{"formula": "orthorhombic CoHfN3Y", "sg": "Pnma, #62", "xc": "r2SCAN", "theoretical density [g/cm3]": 8.93, "energy above the convex hull of competing phases [meV/atom]": 60, "cohesive energy (E_coh) [eV per atom]": 6.26, "density of states at the Fermi energy [per eV per atom]": 0.17}
{"formula": "wurtzite MnO", "xc": "r²SCAN+U", "V/N [Å^3/atom]": 13.3, "experiment": "volume 13.26 Å³/atom (diffraction)"}
{"formula": "Hf2MnIr", "sg": "Fm-3m", "case": "(110) surface, no spin", "xc": "r2SCAN", "surface energy [J/m^2]": 2.58}
{"formula": "YAuF6", "sg": "C2/m", "xc": "r2SCAN", "computed bandgap energy [eV]": 2.90}